Calculations on AgTiSnS4 [Imma] (-1% uniaxial strain along [001]) with PBEsol yield a volume per atom of 20.6 Å³ per atom.
With HSE06, we obtain for ScGaBr6 [No. 225] an a of 10.35 Å, a ρ of 3.559 g cm⁻³ and an average nearest-neighbour interatomic distance of 2.547 Å.
With WC, we obtain for CoRu2Cu [P4/mmm] (remark: doubtful) a magnetocrystalline anisotropy energy (MAE, easy axis positive) of -0.030 meV/atom and a K_u of -0.393 MJ/m³.
Calculations on alpha-bismuth oxide [No. 14] (+3% biaxial strain in the (001) plane) with SevenNet-l3i5 (machine-learned potential) yield an elastic strain energy of 7.296 meV/atom and a mean in-plane stress (negative in compression) of 2.054 GPa.
Calculations on PrNi5 [P6/mmm] (+1.6% biaxial strain in the (0001) plane) with CHGNet 0.3.0 (machine-learned potential) yield a volume per atom of 14.3 Å³ per atom. When unstrained PrNi5 (P6/mmm) is measured, the volume is 14.12 Å³/atom (diffraction).
With GAM, we obtain for Ti2TaNbNi2Al10 [I4/mmm] a volume per atom of 15.1 Å³ per atom.
With r2SCAN+D4, we obtain for LaAlP2O6 [No. 166] (at 15 GPa) a harmonic average of the effective mass of holes over crystal directions of 2.763 m0.
Calculations on uranium trisilicide (USi3) [No. 221] (+0.5% biaxial strain in the (001) plane) with PBEsol yield a volume per atom of 15.9 Å³ per atom. When unstrained USi3 (Pm-3m) is measured, the volume is 16.36 Å³/atom (diffraction).
Calculations on Sr2La2CoW2O12 [No. 166] with PET-OMat-S (machine-learned potential) yield a volume per atom of 13.2 Å³ per atom.
With r²SCAN, we obtain for Sr3Ag2Zn2P4 [P-3m1] a volume per atom of 22.3 Å³ per atom.
Calculations on CoPd2Zn [No. 99] (+0.75% biaxial strain in the (001) plane) with PBEsol yield a magnetization M of 0.45 μB/atom.
With PBEsol, we obtain for LaEuMn2O6 [P4/mmm] a magnetization M of 1.34 μB/atom.
Calculations on a sheet of ordered W0.75Mo0.25S1.75Se0.25 with WC (remark: doubtful) yield an electron affinity (EA) of 3.95 eV.
Calculations on Ca2AuO2Cl [No. 166] (+2% biaxial strain in the (0001) plane) with r²SCAN yield a m_e* of 0.58 m0.
With MACE-MPA-0 (machine-learned potential), we obtain for Ni2CuAgIn2 [No. 38] an E_f of 0.01 eV/atom.
With HSE06, we obtain for CrAu3 [No. 221] a magnetization M of 1.19 μB/atom.
Calculations on VIrRhCo [No. 47] (at 8 GPa) with HSE06 yield an electronic density of states near the Fermi level (within about 0.2 eV) of 0.332 states/eV per atom and a mean Fermi velocity ⟨v_F⟩ of 5.866 10⁵ m/s.
With PBEsol, we obtain for Cu3AuSn6 [No. 166] a volume per atom of 21.1 Å³ per atom.
Calculations on Pb5SnZnSe7 [No. 160] (-1% uniaxial strain along [0001]) with PET-OMAD-S (machine-learned potential) yield an elastic strain energy of 0.334 meV/atom and an axial stress under uniaxial loading (tensile positive) of -0.392 GPa.
Calculations on NbMoCo [No. 10] with PBEsol yield an electronic density of states near the Fermi level (within about 0.4 eV) of 1.070 states/eV per atom and a relative energy E_rel (reference: I4mm ordering) of 65.17 meV/atom.
With HSE06, we obtain for CeCu2BiO2Se2 [No. 99] (remark: doubtful: it includes the strain energy of another functional's geometry) an E_f of -1.49 eV/atom.
With AM05, we obtain for Zr2CrAu [No. 123] an electronic density of states near the Fermi level (within about 0.2 eV) of 0.991 states/eV per atom and a mean Fermi velocity ⟨v_F⟩ of 3.228 10⁵ m/s.
Calculations on RuPt2Ni2Si5 [No. 99] with TM yield a computed E_gap of 0.00 eV.
Calculations on MgHf4Co5 [No. 123] with MS0 yield an electronic density of states near the Fermi level (within about 0.2 eV) of 1.107 states/eV per atom.